According to HSE06, hexagonal InNi2Sb (space group P-6m2) has a density of states within about 0.2 eV of the Fermi level of 0.389 states/eV per atom and a mean Fermi velocity of 8.665 10⁵ m/s.

At the PBEsol level, cubic LaSe4Y3 (space group Pm-3m) shows a density of states within about 0.4 eV of the Fermi level of 0.496 states/eV per atom, a highest zone-centre vibration of the computed cell of 226.3 cm⁻¹ and an energy of mixing from LaSe and YSe in the Fm-3m structure of 30.54 meV/atom.

According to DSH, hexagonal GeMgSe2 (space group P6_3mc) has a computed smallest direct gap of 2.805 eV.

At the PBEsol level, AlBN2 (space group R3m) (+1% biaxial strain in the (0001) plane) shows a volume of 8.3 Å³ per atom.

According to HSE06, orthorhombic Ge2NbO8Zr (space group Immm) (under an applied pressure of 5 GPa) has a density of states within about 0.4 eV of the Fermi level of 0.109 states/eV per atom.

At the PET-MAD-S 1.6 (machine-learned potential) level, tetragonal AlGaIn2Se4 (space group I-42m) shows an energy of formation of -0.72 eV per atom.

According to HISS, orthorhombic AuLaS2 (space group Pmma) has a mean electron mass of 0.43 electron masses.

According to MACE-MPA-0 (machine-learned potential), rhombohedral Nb5W3 (space group R32) has a volume of 17.7 Å³ per atom.

According to LDA, MgZnSe2 (space group P-4m2) (+0.75% biaxial strain in the (001) plane) has a volume of 23.6 Å³ per atom.

According to HISS, monoclinic BaLuP2Pd2 (space group C2/m) has a computed band gap of 0.00 eV.

At the PBEsol level, orthorhombic F4GaLi (space group Cmmm) shows a mean electron mass of 0.62 electron masses.

According to LAK, monoclinic CLa4S2Se (space group P2/m) (in the unit cell of Y4CSeS2) has a computed band gap of 0.00 eV.

According to PBEsol, CsSbSTe (space group R3m) (remark: without LO-TO splitting) has a top optical phonon of 209 cm⁻¹.

At the PBEsol level, Ir (iridium) shows a volume of 14.1 Å³ per atom. As measured, Ir (Fm-3m) has a volume of 14.15 Å³/atom (diffraction).

According to r²SCAN, rhombohedral Cd2HfO6Sn (space group R3) (biaxially strained by -1.5% in the (0001) plane) has a lowest optical phonon at the zone centre (negative if imaginary) of 88.05 cm⁻¹, a mean electronic relative permittivity of 4.402, a long-wavelength refractive index (mean over directions) of 2.098 and a birefringence (extraordinary less ordinary index) of -0.034.

At the r²SCAN level, rhombohedral Al4AsP2Sb (space group R3m) (biaxially strained by +3% in the (0001) plane) (remark: without LO-TO splitting) shows a top optical phonon of 432 cm⁻¹.